Simulation summary

ordered Hf0.5Zr0.5NbGa (I4mm, no. 107) by rMS-RPBEl (remark: doubtful: it includes the strain energy of another functional's geometry) → energy relative to the P4/mmm ordering -0.017 meV per atom
Y3Ir (Cmcm, no. 63), at a pressure of 4 GPa by TM → theoretical band gap 0.0 eV [experiment: Y3Ir (Pnma) at ambient pressure: band gap = 0 eV (metallic, no gap)]
C22H14N2 (P21/c, no. 14) by rVV10 (remark: without LO-TO splitting) → maximum zone-center phonon frequency (no LO-TO splitting) 3434 cm⁻¹
Hf4N3 (R-3m), -3% biaxial strain in the (0001) plane by r2SCAN → ε_zz (z normal to the (0001) plane) 1.944 %